Computed values

HfSn4Se10 [P-3m1], (0001)-plane biaxial strain: +1.5% / r2SCAN+D3(BJ) / CBM effective mass 0.47 m_e
Co2Pt2Ni3Al7 [P4/mmm] / HISS / calculated band gap 0.0 eV
ordered LaP0.5As0.5 [Fd-3m] / BEEF-vdW (remark: doubtful: it includes the strain energy of another functional's geometry) / relative energy E_rel (reference: R-3m ordering) -0.036 meV atom⁻¹
Ru2PtNiAl4 [P4mm], in the unit cell of Ru2CoNiAl4 / MACE-MPA-0 (machine-learned potential) / elastic tensor component C44 124.9 GPa / Voigt-Reuss-Hill Poisson ratio ν_VRH 0.315 / polycrystalline P-wave velocity 6.612 km/s / v_t (polycrystal) 3.439 km/s / Debye temperature Θ_D from the average sound velocity 490.4 K
Hg2PoTe [P4/mmm], +3% uniaxial strain parallel to [110] / HSE06 (remark: doubtful) / strain-induced change in total energy 5.755 meV atom⁻¹
IrCuO4 [I41md] / rev-vdW-DF2 / DOS within ~0.4 eV of E_F 0.603 states/eV per atom
Ru3IrNiAl5 [P4mm] / HSE06 / DOS within ~0.2 eV of E_F 0.266 states/eV per atom
CoAu2SnIn [P3m1] / OFR2 (remark: doubtful: it includes the strain energy of another functional's geometry) / formation energy from the elements 0.0 eV atom⁻¹
Ge2Mg2SeTe3 [P3m1] / r2SCAN+rVV10 / calculated band gap 0.0 eV
Sr2CuO2I [R-3m] / PBEsol / softest optical mode frequency at q = 0 (negative if unstable) 54.30 cm^-1 / average high-frequency dielectric constant 4.220 / polarization-averaged long-wavelength refractive index 2.054 / birefringence Δn (n_e − n_o) -0.055
Mn3Si [Fm-3m], (001)-plane biaxial strain: -0.5% / PBEsol (remark: doubtful) / magnetization M 0.3 Bohr magnetons per atom
Cu2CdSiS2Te2 [C2] / r2SCAN / volume 23 Å³/atom
Cl [Cmce] / r2SCAN+D3(BJ) (remark: doubtful) / hole effective mass (harmonic mean over directions) 4.017 m_e
cubic ZnO2 / HSE06 / calculated band gap 4.4 eV [measured: ZnO2 (Pa-3): band gap = 4.6 eV (nanostructure, optical absorption)]
YNi4B [P6/mmm], at 5 GPa / PBEsol / volume 12 Å³/atom
1T-WS2 [P-3m1] / r2SCAN+rVV10 / ρ 7.582 g/cm^3 / avg. NN distance r_NN 2.419 Å / a-axis lattice constant 3.229 Å / unit-cell parameter c 6.014 Å / shortest W–X distance (X any atom) 2.419 Å [measured: WS2 (P63/mmc): density = 7.6 g/cm³]